DFT (PBEsol) gives antifluorite Mg2Ge in Fm-3m, cubic (lattice parameters set to Mg2Si values) a wavenumber of the lowest-lying optical phonon at the Brillouin zone centre (negative if imaginary) of 223.4 1/cm.

CAM-B3LYP gives CaAt2 in P-3m1, trigonal (biaxially strained by +2% in the (0001) plane) a computed minimum direct energy gap of 6.383 eV.

PET-OMat-S (machine-learned potential) predicts that PbZn3S3Te in R3m has a formation energy per atom of -0.56 eV per atom.

DFT (PBEsol) gives pyrochlore Lu2Pt2O7 (biaxially strained by -3.6% in the (111) plane) an electron effective mass of 1.15 m0.

WC predicts that D022 VAl3 in I4/mmm (+1% biaxial strain in the (110) plane) has a N(E) within ~0.2 eV of EF of 0.257 states/eV per atom, a mean Fermi velocity ⟨vF⟩ of 1.996 10⁵ m/s, an E_strain of 3.048 meV/atom and an average of the two in-plane principal stresses (tension taken as positive) of 3.122 GPa.

DFT (PBEsol) predicts that Ti3VO8 in C222 (-2.25% biaxial strain in the (100) plane) has a N(E) within ~0.4 eV of EF of 0.327 states/eV per atom, a spin polarization around the Fermi energy of 77.53 %, a maximum local spin moment of 0.817 μB, an E_strain of 7.955 meV/atom and an average of the two in-plane principal stresses (tension taken as positive) of -4.850 GPa.

TPSS predicts that a 2D sheet of Ge2Bi2Se5 has an EA of 4.88 eV.

SOGGA predicts that La2Zn5Al3 in P-4m2, tetragonal (under 3 GPa pressure) has a volume of 18.6 Å³/atom.

DFT-LDA gives Ti5In3 in Cmmm, orthorhombic a formation energy per atom of -0.19 eV per atom.

MS-B86bl gives 3R-TaSe2 a N(E) within ~0.2 eV of EF of 0.768 states/eV per atom and a mean Fermi velocity ⟨vF⟩ of 2.756 10⁵ m/s.

r2SCAN meta-GGA gives Sr2FeMoO6 in I4/mmm a N(E) within ~0.4 eV of EF of 0.179 states/eV per atom, a spin polarization around the Fermi energy of -98.33 % and a maximum local spin moment of 3.918 μB.

DFT (PBEsol) gives Y5Ge3 in P63/mcm, hexagonal a volume of 24.3 Å³/atom.

PET-MAD-S 1.6 (machine-learned potential) gives Al2NbB4 in Immm, orthorhombic (remark: without LO-TO splitting) a highest optical phonon frequency at Γ of 792 1/cm.

DFT (PBEsol) gives WAlO4 in Immm, orthorhombic a volume of 10.2 Å³/atom. As measured, WAlO4 (C2/m) has a volume of 9.78 Å³/atom (diffraction).

HSE06 hybrid DFT gives KGaSe2 in I-42d, tetragonal (lattice parameters set to KInSe2 values) an electron effective mass of 0.32 m0.

r2SCAN meta-GGA predicts that Pd2As in Cmc21 (-3.6% biaxial strain in the (001) plane) has a distance from As to its farthest first-shell neighbor of 2.723 Å and a strain along the (001) plane normal of 4.591 %.

r2SCAN meta-GGA predicts that Sc2InS in R-3m, rhombohedral has a N(E) within ~0.2 eV of EF of 0.487 states/eV per atom and a mean Fermi velocity ⟨vF⟩ of 4.064 10⁵ m/s.

HSE06 hybrid DFT gives PbAs in C2/m, monoclinic (remark: doubtful: it includes the strain energy of another functional's geometry) a formation energy per atom of 0.01 eV per atom.

MACE-MPA-0 (machine-learned potential) gives Ga5NAs2Sb2 in R3m, rhombohedral a wavenumber of the lowest-lying optical phonon at the Brillouin zone centre (negative if imaginary) of 28.86 1/cm.

DFT (PBEsol) predicts that Pd6Si in P4/mmm (on the lattice of Au6Si) has a N(E) within ~0.2 eV of EF of 0.769 states/eV per atom, a modulus of rigidity (Hill average) of 30.50 GPa, an E_Hill of 80.69 GPa, an elastic constant C11 of 109.5 GPa, an elastic constant C12 of 55.81 GPa and an elastic constant C13 of 57.45 GPa.

r2SCAN meta-GGA gives La3MnSb5 in P63/mcm, hexagonal (lattice parameters set to La3TiSb5 values) a net magnetic moment μ of 0.43 μ_B/atom.

r2SCAN meta-GGA predicts that ordered Cd0.5Hg0.5S0.5Se0.5 in Ima2, orthorhombic (biaxially strained by +2% in the (001) plane) has a distance from Hg to its farthest first-shell neighbor of 2.674 Å and a strain along the (001) plane normal of -3.072 %.

r2SCAN meta-GGA gives Lu3CuSnSe7 in P63, hexagonal an orientationally averaged effective hole mass (harmonic average) of 0.720 m0.

r2SCAN meta-GGA gives Nb3Co8Pt in P3m1, trigonal (under 3 GPa pressure) a volume of 12.5 Å³/atom.

PET-OMat-S (machine-learned potential) gives TiV2TaC4 in P2/m a volume of 9.9 Å³/atom.

DFT-LDA gives Pb2SiC in R3m a N(E) within ~0.2 eV of EF of 0.300 states/eV per atom.

MVS predicts that SrInN in P4/nmm, tetragonal has a N(E) within ~0.2 eV of EF of 0.157 states/eV per atom.

r2SCAN meta-GGA gives HfZr2Mg3 in I4/mmm (-1% biaxial strain in the (110) plane) a volume of 21.4 Å³/atom.

PET-OMat-S (machine-learned potential) gives ordered VMn2Ge0.5Si0.5 in P4/mmm, tetragonal a bulk modulus of 191 GPa.

HSE06 hybrid DFT gives TiGe in P213, cubic a computed energy band gap of 0.00 eV.

DFT (PBEsol) gives Mn3Fe4 in I4/mmm, tetragonal an a of 2.763 Å, a c of 19.64 Å, a D_calc of 8.598 g/cc and a nearest-neighbor distance averaged over all atoms of 2.393 Å.

HSE06 hybrid DFT predicts that LuScCu2O2Se2 in P4mm, tetragonal has a computed energy band gap of 2.33 eV.